Crystal & Symmetry & Case & Method & Remark & Result & observed \\
\hline
tetragonal YAgOSe & P4/nmm & same cell size and shape as LaAgOSe & SCAN & - & calculated lowest direct band-gap energy E$_{dir}$ 1.165 eV & - \\
rhombohedral NaBiHf$_{2}$O$_{6}$ & R3 & uniaxial [11$\bar{2}$0] strain of +3% & r²SCANh & - & calculated lowest direct band-gap energy E$_{dir}$ 4.428 eV & - \\
rock-salt gallium mononitride & Fm$\bar{3}$m & - & sX-LDA & - & calculated lowest direct band-gap energy E$_{dir}$ 3.625 eV & GaN (P63mc): band gap 3.44 eV (direct) \\
trigonal InAl$_{2}$NAs$_{2}$ & P3m1 & - & r²SCANh & doubtful: the k-mesh, or the interpolation on it, may be too coarse & calculated lowest direct band-gap energy E$_{dir}$ 0.215 eV & - \\
tetragonal TlHCl & I4/mmm & - & WC & - & calculated lowest direct band-gap energy E$_{dir}$ 3.234 eV & - \\
rhombohedral SrTiN$_{2}$ & R$\bar{3}$m & same cell size and shape as SrHfN$_{2}$ & GW (G₀W₀@r²SCAN) & - & calculated lowest direct band-gap energy E$_{dir}$ 1.360 eV & unstrained SrTiN2 (P4/nmm): band gap 1.63 eV (polycrystal, optical absorption edge) \\
Na2BaSiTe4 & I-42m & - & HSE & - & calculated lowest direct band-gap energy E$_{dir}$ 1.786 eV & - \\
Sr5Sb2OTe & P4/mmm & - & HSE & - & calculated lowest direct band-gap energy E$_{dir}$ 1.510 eV; orientationally averaged effective hole mass (harmonic average) 0.259 m₀; modulus of rigidity (Hill average) 25.82 GPa; VRH-averaged elastic modulus E 63.82 GPa; elastic constant C$_{11}$ 82.91 GPa; elastic constant C$_{12}$ 21.06 GPa & - \\
trigonal ZrPtSSe$_{3}$ & P3m1 & ε$_{biax}$ = +2.25% in the (0001) plane & HSE06+D3(BJ) & - & calculated lowest direct band-gap energy E$_{dir}$ 0.782 eV; strain energy 11.95 meV per atom; average in-plane normal stress (+ tensile, − compressive) 3.828 GPa & - \\
rock-salt aluminium nitride & - & -3.6% biaxial strain in (001), no Poisson relaxation & HSE & - & calculated lowest direct band-gap energy E$_{dir}$ 8.259 eV & AlN (F-43m): smallest direct gap 5.93 eV (film, spectroscopic ellipsometry) \\
tetragonal AgGa$_{3}$As$_{2}$Se$_{2}$ & P$\bar{4}$m2 & +2.4% biaxial strain in (110), no Poisson relaxation & HSE & - & calculated lowest direct band-gap energy E$_{dir}$ 0.667 eV; strain energy 11.27 meV per atom; average in-plane normal stress (+ tensile, − compressive) 2.953 GPa & - \\
hexagonal InGa$_{2}$As$_{3}$ & P6$_{3}$mc & same cell size and shape as InGa$_{2}$P$_{3}$ & HSE & - & calculated lowest direct band-gap energy E$_{dir}$ 1.254 eV & - \\
rhombohedral LaGaF$_{6}$ & R$\bar{3}$ & same cell size and shape as LaRhF$_{6}$ & r²SCAN0 & - & calculated lowest direct band-gap energy E$_{dir}$ 10.33 eV & - \\
tetragonal Al$_{3}$BN$_{2}$P$_{2}$ & P$\bar{4}$m2 & - & GW (G₀W₀@PBE) & - & calculated lowest direct band-gap energy E$_{dir}$ 1.271 eV & - \\
SrAgI2Br & C2 & on the lattice of BaAgI2Br & PBEsol+D3(BJ) & - & calculated lowest direct band-gap energy E$_{dir}$ 2.563 eV & - \\
trigonal Pb$_{5}$SnS$_{5}$Se & P3m1 & ε$_{biax}$ = +2.4% in the (0001) plane & HSE & - & calculated lowest direct band-gap energy E$_{dir}$ 0.725 eV & - \\